Calculated properties

Formula & Space group & Functional & Mean atomic volume [A^3/atom] & lab value \\
\hline
silver tetrachloroaurate & I4/mcm & r2SCAN+rVV10 & 23.0 & AgAuCl4 (C2/c): volume = 24.88 Å³/atom (diffraction) \\
lanthanum tantalate & Pbcm & r2SCAN+rVV10 & 13.7 & LaTaO4 (Cmc21): volume = 13.70 Å³/atom (diffraction) \\
CaY$_5$P$_4$ & P-3m1 & GGA-PBEsol & 25.6 & - \\
Ra$_4$Hg & I4/m & r²SCAN & 58.1 & - \\
Ti$_2$TcH$_2$ & I4/mmm & r²SCAN & 10.2 & - \\
Na2ZnCl4 & I-42m & r2SCAN+rVV10 & 28.5 & - \\
In2HfF6 & P-3m1 & r2SCAN+rVV10 & 17.3 & - \\
NaNbSiO$_5$ & Cc & r²SCAN & 12.2 & - \\
Re$_3$Ru & Imm2 & r²SCAN & 14.4 & - \\
Mo$_2$B$_7$ & P-3m1 & r²SCAN & 8.4 & - \\
CaScRuH$_6$ & F-43m & r²SCAN & 9.3 & - \\
ZrNb$_3$Sn$_2$C$_2$ & P3m1 & GGA-PBEsol & 16.0 & - \\
RbBaAs & P6$_3$/mmc & HSE06+D3 & 32.2 & - \\
CsIF2 & R-3m & r2SCAN+rVV10 & 31.2 & - \\
Li3PdH4 & P-3m1 & GGA-PBEsol & 8.2 & - \\
Hf$_2$NH$_2$ & P-3m1 & r²SCAN & 9.7 & - \\